1. alumotantite (aluminum orthotantalate), Ta_i: DFT-HSE06 (remark: further charges may be stable) (+5/+3) charge transition level above the VBM 3.72 eV, (+5/+3) charge transition level below the CBM 1.24 eV, (+3/+1) charge transition level above the VBM 3.83 eV, (+3/+1) charge transition level below the CBM 1.13 eV, (+1/0) charge transition level above the VBM 4.01 eV, (+1/0) charge transition level below the CBM 0.95 eV
2. NaBS2 (sodium metathioborate) (R-3c, #167), (11-20) surface, Na2S termination above S: DFT-r2SCAN isotropic surface stress f (tensile positive) 0.0 N/m
3. ZnIn2TeSe3 (P1, #1), Va_Se, site 1a at 0.65 0.62 0.75, in the growth that favours it most: r²SCAN+rVV10 with HSE06 band edges (remark: further charges may be stable) midgap formation energy 1.45 eV
4. double perovskite La2MgPtO6, La_Pt: r²SCAN with HSE06 band edges (remark: further charges may be stable) no-phonon line energy for electron trapping by the defect in charge state 0 3.30 eV, reorganization energy for electron capture by the q = 0 defect 0.68 eV, average phonon energy ⟨ħω⟩ for electron trapping at a defect of charge 0 67 meV, lower limit of the Huang-Rhys parameter for electron capture at q = 0 10.1, classical nonradiative multiphonon (NMP) barrier for electron capture in charge state 0 2.56 eV, Eem (radiative e⁻ capture, initial charge 0) 2.63 eV
5. MgV2O6 (magnesium metavanadate) (C2/c, #15), (11-1) surface, O termination above V, from the bulk band edges: DFT-r2SCAN conduction band minimum below the vacuum level 5.65 eV
6. BeTe0.631Se0.369 (F-43m, #216), chemically disordered alloy: DFT-r2SCAN volume per atom 20.6 Å³/atom
7. BaZn3(BO3)2F2(0001) surface (P-3, #147), Zn termination above BO3, from the bulk band edges: DFT-HSE06 conduction band minimum below the vacuum level 1.37 eV
8. α-aluminum(III) oxide, (Y_Al–O_i) defect complex: DFT-r2SCAN (remark: Y_Al–O_i(-2) is lower with its parts further apart) (0/−2) charge transition level above the VBM 3.30 eV
9. SnI2 (stannous iodide) (C2/m, #12), (001) surface, a half layer of Sn termination above I, from the bulk band edges: DFT-HSE06 valence band maximum below the vacuum level 5.53 eV [experiment: SnI2 (C2/m): ionisation energy = 5.64 eV (film, UPS)]
10. NbNi4Rh(100) surface (F-43m, #216), a half layer of Rh termination above 2 Ni: DFT-r2SCAN perpendicular relaxation of the outermost rhodium atoms away from the slab's central plane -0.32 angstrom
11. Sc3Si5(101) surface (Fdd2, #43), a half layer of Si termination above 2 Si: DFT-r2SCAN workfunction 4.06 eV
12. C-type yttrium sesquioxide, (Ca_Y–Va_Y) defect complex: PBE0 (remark: the host may rearrange around Ca_Y–v_Y(0); the host may rearrange around Ca_Y–v_Y(-1)) (0/−1) charge transition level above the VBM 1.51 eV
13. La3Au4Ge4 (Immm, #71): DFT-r2SCAN volume per atom 22.1 Å³/atom
14. β-NaFeO2-type zinc germanium dinitride, C_N, site 4a at 0.1 0.14 0.39: r²SCAN with HSE06 band edges number of unpaired electrons per defect of charge +3 0.00, number of unpaired electrons per defect of charge +1 0.00, number of unpaired electrons per defect of charge 0 1, number of unpaired electrons per defect of charge -1 0.00
15. Zr4NbTe4 (I4/m), (100) surface, ending in Te over Zr: DFT-r2SCAN workfunction 3.49 eV
16. wurtzite AlN (P63mc), Si on Al's site next to Y on Al's site: PBE0 (+1/0) charge transition level above the VBM 5.61 eV, (0/−1) charge transition level above the VBM 5.76 eV